DFT results

DFT-LDA gives ordered In0.5Ga1.5Se2Te in Cm a volume of 27.1 Å³ per atom.
DFT-LDA predicts that Bi4P2Se3 in P-3m1 has a volume of 25.7 Å³ per atom.
DFT-LDA gives AgCdICl2 in Cm a volume of 27.5 Å³ per atom.
MACE-MPA-0+D3(BJ) (machine-learned potential) predicts that antiperovskite Sr3SnO (uniaxial strain ε = +1.6% along [001]) has a volume of 26.8 Å³ per atom.
SCAN+rVV10 gives CoC2N2S2 in C2/m a volume of 16.0 Å³ per atom. When it is measured, the volume is 16.55 Å³/atom (2 K, diffraction).
r²SCAN+rVV10 predicts that Ca2NiPtGa in Imm2 has a volume of 19.9 Å³ per atom.
PET-MAD-S 1.6 (machine-learned potential) predicts that In5Ga2As3Bi4 in R3m has a volume of 32.2 Å³ per atom.
vdW-DF-C09 gives Pd2NiAl3 in P4/mmm a volume of 13.5 Å³ per atom.
DFT-LDA gives RbNa2BN2 in I4/mmm a volume of 14.9 Å³ per atom.
r2SCAN meta-GGA predicts that Cs2CaZnAs2 in P-4m2 has a volume of 32.4 Å³ per atom.
DFT (PBEsol) gives Ti2Ru3 in I4/mmm a volume of 14.1 Å³ per atom.
PET-OMAD-S (machine-learned potential) predicts that TiRh2Zn in Fm-3m has a volume of 13.6 Å³ per atom.
rVV10 gives Sn3ZnO4 in Amm2 (under biaxial strain of -3% in the (001) plane) a volume of 17.8 Å³ per atom.
PET-OMat-S (machine-learned potential) gives LiIrBi2O6 in R3 (under biaxial strain of -1.2% in the (11-20) plane) a volume of 13.0 Å³ per atom.
r2SCAN meta-GGA predicts that Pd2AuZn3 in P4/mmm (under biaxial strain of +1% in the (001) plane) has a volume of 14.6 Å³ per atom.
PET-MAD-S 1.6 (machine-learned potential) gives MgZr3 in I4/mmm (under biaxial strain of +1.5% in the (001) plane) a volume of 22.7 Å³ per atom.
PET-OMat-S (machine-learned potential) predicts that sodium metagallate in I-42d has a volume of 13.5 Å³ per atom. Experimentally, NaGaO2 (Pna21) has a volume of 13.12 Å³/atom (diffraction).
MACE-MPA-0 (machine-learned potential) predicts that LaGaSe2 in P21 (+1% biaxial strain in the (001) plane) has a volume of 25.9 Å³ per atom.
r2SCAN meta-GGA gives barium nickel trioxide in P6_3mc (uniaxial strain ε = -3% along [11-20]) (remark: doubtful) a volume of 13.0 Å³ per atom. Experiment gives unstrained BaNiO3 (P63mc) a volume of 13.20 Å³/atom (diffraction).
DFT (PBEsol) gives Cd2HgZnS4 in P-4m2 a volume of 23.4 Å³ per atom.
r2SCAN meta-GGA predicts that silicon(IV) sulfide in P6_322 has a volume of 28.1 Å³ per atom. Experiment gives SiS2 (I-42d) a volume of 21.34 Å³/atom (diffraction).
HSE06 hybrid DFT gives Nb4B2SnS in P-6m2 a volume of 15.1 Å³ per atom.
rSCAN gives HfOsIrAl in F-43m a volume of 15.4 Å³ per atom.
r2SCAN meta-GGA gives LaCS in C2/m a volume of 22.5 Å³ per atom.